Crystal  Space group  System  Functional  Remark  Result  expt.
CdZn3S3Se  R3m  Sb substituting for Cd, 1 in 4  DFT-LDA  doubtful: it includes the strain energy of another functional's geometry  substitutional energy 2.80 eV  -
B11 CuTi  -  (001) surface, film 17.5 angstroms in thickness  GGA-PBEsol  -  work function 4.27 eV  -
Pb₂CGe  R3m  B-for-C substitution (B_C), 1 out of 7  GGA-PBE  -  substitutional energy -1.33 eV  -
Ta2V3CN4  I4/mmm  (110) surface, 4.2 Å film  r²SCAN  -  average DOS within approximately ±0.2 eV of the Fermi level 0.660 states/eV per atom  -
Al₂PtLi  Fm3̄m  neutral Al-on-Li antisite (Al_Li), 32-atom host supercell  optB88-vdW  -  average DOS within approximately ±0.4 eV of the Fermi level 0.209 states/eV per atom  -
GeSiO4  P21/c  (010) surface, 4.4 Å film  GGA-PBE  -  ⟨dNN⟩ 1.753 Å; slab thickness between the outermost nuclei 4.068 Å; shortest interatomic distance 1.712 Å  -
4H-SnS2  P63mc  sheet, 1 layer  DFT-LDA  -  theoretical E_gap 1.46 eV  bulk SnS2 (4-layer polytype, P63mc): band gap = 2.22 eV (optical absorption)
Y2Sc3N5  C2/m  neutral N vacancy (next to 3 Sc and 3 Y), 30-atom cell, from the pure elements  GGA-PBE  doubtful: it includes the strain energy of another functional's geometry  formation enthalpy 3.66 eV  -
SnSiO₄  I4̄  (100) surface, film 7.9 angstroms in thickness  GGA-PBE  -  surface energy σ 0.42 J m⁻²  -
MoZrN₂  P6̄m2  -  GGA-PBEsol  -  cell length a 2.980 Å; cell length c 5.572 Å; crystallographic density Dx 8.337 g/cm^3; ⟨dNN⟩ 2.179 Å; shortest interatomic distance 2.142 Å  -
LaLi₄Rb  P6/mmm  -  AM05  -  E_form 0.20 eV/atom  -
Cr3Si  Fm-3m  (110) surface, 8.0 Å film  PET-OMat-S (machine-learned potential)  -  surface energy σ 2.24 J m⁻²  -
TaPO₅  P4/nmm  (100) surface, film 16.2 angstroms in thickness  GGA-PBEsol  -  ⟨dNN⟩ 1.630 Å; slab thickness between the outermost nuclei 15.69 Å; shortest interatomic distance 1.470 Å  -
Hg2SeTe  R3m  -  Stillinger-Weber (force field)  -  atomic volume 30.8 Å³/atom  -
Li₂Si  R3̄m  -  GGA-PBEsol  -  E_form -0.21 eV/atom  -
platinum dialuminide  I4/mcm  (100) surface, film 15.2 angstroms in thickness  GGA-PBEsol  doubtful: it includes the strain energy of another functional's geometry  surface energy σ 1.55 J m⁻²  -
CdPbSTe  R3m  -  GGA-PBE  -  theoretical E_gap 0.32 eV  -
rutile VO2  P42/mnm  -  HSE  -  magnetic moment 0.33 Bohr magnetons per atom  -
Nb₂TaSr₃O₉  P3̄m1  -  GGA-PBEsol  -  atomic volume 13.0 Å³/atom  -
Hf2S  P63/mmc  neutral S vacancy, 24-atom cell, S-rich  PET-OMat-S (machine-learned potential)  -  formation enthalpy 4.18 eV  -
AlGa₅As₃Sb₃  R3  Pb-for-Ga substitution (Pb_Ga) (site 3 of 3), 1 out of 10  GGA-PBEsol  -  substitutional energy 1.43 eV  -
Hg₄Se₃Te  P3m1  Bi-for-Hg substitution (Bi_Hg) (site 1 of 4), 1 out of 16  r²SCAN  -  substitutional energy 0.78 eV  -
Si5CGe4  Imm2  (100) surface, 3.7 Å film  GGA-PBEsol  -  electron affinity χ 4.38 eV  -
Cr₂Se₂Te  R3m  -  rev-vdW-DF2  -  magnetic moment 1.20 Bohr magnetons per atom  -
hcp potassium  P6₃/mmc  (0001) surface, film 7.8 angstroms in thickness  GGA-PBE  -  surface energy σ 0.11 J m⁻²  K (Im-3m): mean surface energy = 0.12 J/m²
eta-AuSn4  Ccce  -  GGA-PBE  -  average DOS within approximately ±0.2 eV of the Fermi level 0.473 states/eV per atom  -
face-centered cubic ruthenium  -  neutral Ru self-interstitial (Ruᵢ), 27-atom host supercell  AM05  -  average DOS within approximately ±0.4 eV of the Fermi level 0.924 states/eV per atom  -
WSSe  Imm2  sheet, 2 layers  rev-vdW-DF2  -  electron affinity χ 3.79 eV  -
ZnHgSSe  P3m1  (112̄0) surface, film 10.1 angstroms in thickness  RPBE  -  electron affinity χ 4.22 eV  -
PtSeTe  P3m1  neutral Se-on-Te antisite, 27-atom cell  GGA-PBEsol  doubtful  average DOS within approximately ±0.4 eV of the Fermi level 0.324 states/eV per atom  -
Al₂CuCo  P4/mmm  (110) surface, film 8.0 angstroms in thickness  PW91  -  theoretical E_gap 0.00 eV  -
MnP-type nickel monosilicide  -  -  GGA-PBEsol  -  cell length a 5.080 Å; cell parameter along the b axis 3.375 Å; cell length c 5.506 Å; crystallographic density Dx 6.106 g/cm^3; ⟨dNN⟩ 2.263 Å; shortest interatomic distance 2.263 Å  a = 5.178, b = 3.331 Å (orthorhombic Pnma, Pnma setting, powder XRD, on the paper's own axes), density = 5.92 g/cm³